Calculated properties

Formula; Space group; Case; Functional; Remark; Result; experimental value
KO3Cl phase II; R3m, no. 160; -; PBEsol; -; static dielectric constant 6; KO3Cl (P21/m): static permittivity = 5.1 (293 K)
B2 HfPt; Pm-3m; -; r²SCAN; -; "C44 49.02 GPa; Poisson's ratio from the Hill-averaged bulk and shear moduli 0.413; polycrystalline longitudinal sound velocity 3.780 km/s; transverse acoustic velocity v_T in polycrystalline form 1.455 km/s; Debye temperature from elastic constants 187.2 K"; -
CoCu; P63/mmc; -; EAM (force field); -; bulk modulus 150 GPa; -
Nb3 O8 W1; P2/m, no. 10; uniaxial strain ε = -3% along [010]; PBE; doubtful; strain energy per atom 9.730 meV/atom; -
ordered VSe0.75S0.75Te0.5; -; 2D sheet; PBE+D3(BJ); -; "average nearest-neighbor distance 2.430 Å; thickness excluding van der Waals radii 9.581 Å; a 3.306 Å; b lattice parameter 5.741 Å; average nearest-neighbor distance at the 6-coordinate V site 2.483 Å"; -
Cd4 Mg1 S6 Zn1; P3m1, no. 156; -; PBEsol; -; formation enthalpy -0.8 eV per atom; -
vacancy-ordered double perovskite cesium titanium(IV) chloride; -; at 2 GPa; PBE; -; atomic volume 28 Å3/atom; Cs2TiCl6 (Fm-3m) at ambient pressure: volume = 29.64 Å³/atom (diffraction)
Co1 Ni1 Pt1; Imm2, no. 44; uniaxial strain ε = -0.75% along [100]; PBEsol; -; net magnetic moment μ 0.9 Bohr magnetons per atom; -
δ2-molybdenum mononitride; -; uniaxial strain ε = -0.5% along [0001]; PBEsol; -; ⟨ε_⊥⟩ 0.154 %; -
alpha-AlF3; R-3c; at 6 GPa; PBE0@PBE; -; calculated direct gap E_g,dir 11.46 eV; AlF3 (R-3c) at ambient pressure: band gap = 11.0 eV (approximate value)
Al3 Ga2 N6 Y1; P3m1, no. 156; -; PET-OMAD-S (machine-learned potential); -; atomic volume 12 Å3/atom; -
ordered Ge1.5Sn1.5N4; P-6, no. 174; -; HSE06@PBE; -; calculated band-gap energy 2.0 eV; -
Mg6 S1 Se5; R3, no. 146; -; r2SCAN+D3(BJ); -; conduction-band effective mass 0.23 m0; -
CuGaO2; Cmc21; +4.5% biaxial strain in the (010) plane, other dimensions held; r2SCAN+rVV10; -; density of states within about 0.2 eV of the Fermi energy 0.363 states/eV per atom; -
MAX-phase Mo2GaC; -; under biaxial strain of -3.6% in the (11-20) plane; r²SCAN; -; "density of states within about 0.2 eV of the Fermi energy 0.537 states/eV per atom; strain energy per atom 38.87 meV/atom; average in-plane stress (σ_xx + σ_yy)/2 (tensile > 0) -12.44 GPa"; -
ordered Cd0.5Hg0.5S; R3m, no. 160; under biaxial strain of -2.4% in the (0001) plane; Stillinger-Weber (force field); -; atomic volume 24 Å3/atom; -
Ba1 Nb2 O6 Pb1; Fm-3m, no. 225; -; PBE; -; atomic volume 14 Å3/atom; -
Cs4 H4 O16 S1 Se3; P1, no. 1; under +2.25% shear between [100] and [010]; MACE-MPA-0 (machine-learned potential); -; "strain energy per atom 0.138 meV/atom; shear component of the stress tensor 0.103 GPa"; -
Pt1 S2 Se2 Zr1; -; 2D sheet, +1.5% uniaxial strain along the shortest lattice vector; r²SCAN; -; "direction-averaged hole mass m_h (harmonic mean) 0.661 m0; strain energy per atom 2.081 meV/atom; 2D uniaxial stress σ (positive in tension) 1.220 N/m"; -
C3 Mo2 Si1 Ti2; P63/mmc, no. 194; -; PBE; -; "a 3.075 Å; cell parameter along the c axis 22.82 Å; ρ 6.252 g/cc; average nearest-neighbor distance 2.200 Å; minimum first-shell distance around Ti 2.089 Å; longest Ti–X distance (X = first-shell neighbor) 2.089 Å"; -
LiPd2Tl; I4/mmm; -; r²SCAN; -; "density of states within about 0.2 eV of the Fermi energy 0.243 states/eV per atom; Fermi velocity averaged over the Fermi surface 10.11 10⁵ m/s"; -
ZrO2 (zirconium oxide); P42/nmc, no. 137; under biaxial strain of +2.4% in the (001) plane; GW (G0W0 from LDA); -; calculated band-gap energy 5.2 eV; unstrained ZrO2 (tetragonal, P42/nmc): band gap = 5.8 eV
4H-SiC; P63mc; +2.25% biaxial strain in the (0001) plane, other dimensions held; non-SCC DFTB (tight binding); -; softest optical mode frequency at q = 0 (negative if unstable) 189.5 cm-1; -
PbO; -; sheet, +1.2% uniaxial strain in its plane, at right angles to a shortest lattice vector; r²SCAN; -; "direction-averaged hole mass m_h (harmonic mean) 1.980 m0; strain energy per atom 0.086 meV/atom; 2D uniaxial stress σ (positive in tension) 0.203 N/m"; -